Simulation summary

According to GGA-PBE, ZnAl2 (P-3m1) (-1% biaxial strain in the (0001) plane) (remark: doubtful: the k-mesh, or the interpolation on it, may be too coarse; without LO-TO splitting) has a highest phonon wavenumber at q = 0 (without LO–TO splitting) of 267 1/cm.
According to GGA-PBEsol, WPO5 (Pnma) has a lattice parameter along the a axis of 11.23 Å, a lattice constant b of 5.323 Å, a c-axis lattice parameter of 6.642 Å, a mass per unit volume of 4.933 g cm⁻³, an avg. NN distance r<sub>NN</sub> of 1.624 Å and a minimum first-shell coordination distance d<sub>min</sub> of O of 1.524 Å. Experiment gives it a = 11.188, b = 5.228, c = 6.558 Å (single crystal, single-crystal X-ray diffraction at room temperature, on the paper's own axes).
According to PET-OMat-S+D3(BJ) (machine-learned potential), Zn2SSe (R3m) has an energy relative to the P3m1 phase of -2.97 meV atom⁻¹.
According to GGA-PBEsol, trigonal SiGe (P3m1, trigonal) (+1.5% uniaxial strain parallel to [0001]) (remark: without LO-TO splitting) has a highest phonon wavenumber at q = 0 (without LO–TO splitting) of 472 1/cm. As measured, Si0.5Ge0.5 (diamond-type random alloy, Fd-3m) has a highest zone-centre phonon of 490 cm⁻¹ (film, 300 K, Raman scattering).
At the GGA-PBE level, monoclinic Mg<sub>2</sub>SO<sub>4</sub> (P2/c, monoclinic) (remark: doubtful) shows an average electron effective mass of 0.61 m0.
According to PET-OMAD-S (machine-learned potential), monoclinic AlGeSiO<sub>6</sub> (P2, monoclinic) ((001)-plane biaxial strain: -0.8%) has a volume of 15.9 Å3/atom.
At the r2SCAN meta-GGA level, tetragonal BaTiO3 (P4mm) (+1% uniaxial strain along [100], other dimensions held) shows an avg. NN distance r<sub>NN</sub> of 2.099 Å, a minimum first-shell coordination distance d<sub>min</sub> of Ti of 1.841 Å and a maximum first-shell Ti–neighbour separation r<sub>max</sub> of 2.015 Å.
According to HSE06 hybrid DFT, tetragonal hafnium titanate (P-4m2, tetragonal) (lattice parameters set to HfZrO<sub>4</sub> values) has a calculated energy band gap of 3.50 eV. In experiments on HfTiO4 (orthorhombic, Pbcn), the optical gap is 3.42 eV (film, as deposited, indirect allowed transition, XPS Hf:Ti 0.48:0.52, optical absorption).
According to GGA-PBEsol, Cu3Ag3Sn2 (Pmm2) has a volume of 16.1 Å3/atom.
At the revTPSS level, orthorhombic PdNi<sub>3</sub> (Pmmm, orthorhombic) shows a net magnetization of 0.59 μB/atom. When Ni0.75Pd0.25 (alloy, Fm-3m) is measured, the saturation moment per atom is 0.59 μB.
According to HSE06@PBE, monoclinic WMoO<sub>6</sub> (P2<sub>1</sub>, monoclinic) (-2.25% uniaxial strain parallel to [010]) has a calculated energy band gap of 3.18 eV.
At the Stillinger-Weber (force field) level, trigonal CdHgZn<sub>2</sub>S<sub>4</sub> (P3m1, trigonal) (P3m1-ordered, unlike-pair fraction 30%) shows a volume of 22.2 Å3/atom.
According to GGA-PBE, Nb2Zr2TiN5 (R-3m) (remark: doubtful: the k-mesh, or the interpolation on it, may be too coarse) has a density of states within about 0.2 eV of the Fermi energy of 0.359 states/eV per atom.
At the PBE+D3(BJ) level, orthorhombic BeBrCl (Pbam, orthorhombic) (-1% uniaxial strain parallel to [001]) shows a volume of 24.4 Å3/atom.
According to GGA-PBE, trigonal CdHgZnS<sub>3</sub> (P3m1, trigonal) ((0001)-plane biaxial strain: -2%) has a strain energy E<sub>s</sub> of 6.366 meV atom⁻¹ and an average in-plane stress (tensile positive) of -1.988 GPa.
At the PBE+D3(BJ) level, Al3PAs2 (P3m1) shows a min. optical phonon freq. at Γ (imag. as negative) of 65.49 1/cm.
According to GGA-PBE, orthorhombic CoAuSi<sub>2</sub> (Pmn2<sub>1</sub>, orthorhombic) (-1.2% uniaxial strain parallel to [100]) has a volume of 14.3 Å3/atom.
At the r2SCAN meta-GGA level, orthorhombic Pb<sub>5</sub>SSe<sub>4</sub> (Immm, orthorhombic) (+3.6% strain along [001], no Poisson relaxation) shows a hole effective mass (harmonic mean over directions) of 0.157 m0, a strain energy E<sub>s</sub> of 9.774 meV atom⁻¹ and a tension-positive uniaxial stress of 2.949 GPa.
At the GGA-PBE level, trigonal Ga<sub>2</sub>AsSb (P3m1, trigonal) ((0001)-plane biaxial strain: +2%) shows a volume of 27.8 Å3/atom.
At the DFT-LDA level, a sheet of TaSnS4 shows a density of states within about 0.2 eV of the Fermi energy of 0.420 states/eV per atom.
At the GGA-PBEsol level, Ti4Ga2CN (P-3m1) shows a formation energy per atom of -1.09 eV/atom.
At the MACE-MPA-0+D3(BJ) (machine-learned potential) level, monoclinic zirconium trisulfide (P2<sub>1</sub>/m, monoclinic) ((001) plane strained biaxially by +2%, remaining dimensions unchanged) shows a min. optical phonon freq. at Γ (imag. as negative) of 56.16 1/cm.
According to HSE06@PBE, monoclinic indium monoselenide ((010) plane strained biaxially by +2.25%, remaining dimensions unchanged) has a calculated min. direct gap of 1.481 eV. Measurements on unstrained InSe (layered) find a smallest direct gap of 1.42 eV (optical).
At the PET-OMat-S (machine-learned potential) level, orthorhombic ZrNbW<sub>2</sub>N<sub>4</sub> (Pmm2, orthorhombic) ((001)-plane biaxial strain: -1%) shows a volume of 10.7 Å3/atom.
According to GGA-PBEsol, trigonal HfWN<sub>2</sub> (P3m1, trigonal) has a formation energy per atom of -0.72 eV/atom.
At the DFT-LDA level, hexagonal YAg<sub>3</sub>Si<sub>2</sub> (P6/mmm, hexagonal) shows a calculated energy band gap of 0.00 eV.
At the r2SCAN meta-GGA level, tetragonal Mo<sub>5</sub>Ge<sub>3</sub> (I4/mcm, tetragonal) ((001) plane strained biaxially by +1.6%, remaining dimensions unchanged) shows a density of states within about 0.4 eV of the Fermi energy of 0.619 states/eV per atom, a strain energy E<sub>s</sub> of 12.93 meV atom⁻¹ and an average in-plane stress (tensile positive) of 8.242 GPa.
According to MACE-MPA-0 (machine-learned potential), tetragonal TiCoAgAl (P4mm, tetragonal) ((001)-plane biaxial strain: -1.2%) has a strain energy E<sub>s</sub> of 2.000 meV atom⁻¹ and an average in-plane stress (tensile positive) of -1.846 GPa.
According to GGA-PBE, trigonal strontium magnesium niobate (P-3m1, trigonal) (+1% uniaxial strain parallel to [11-20]) (remark: doubtful) has a hole effective mass (harmonic mean over directions) of 1.286 m0.
According to GGA-PBEsol, cubic BaSrFeBiO<sub>6</sub> (F-43m, cubic) ((001)-plane biaxial strain: +1.2%) (remark: not the ground state) has a mass per unit volume of 6.975 g cm⁻³, an avg. NN distance r<sub>NN</sub> of 2.117 Å, a minimum first-shell coordination distance d<sub>min</sub> of O of 1.852 Å, a maximum first-shell O–neighbour separation r<sub>max</sub> of 1.897 Å and a perpendicular strain ε<sub>⊥</sub> along the (001) normal of -0.662 %.
According to GGA-PBEsol, CdZn3O4 (P-43m) has a bulk modulus K of 133 GPa.
At the MACE-MPA-0 (machine-learned potential) level, monoclinic La<sub>4</sub>CuAlO<sub>8</sub> (C2/m, monoclinic) ((010)-plane biaxial strain: -1.2%) shows a volume of 13.7 Å3/atom.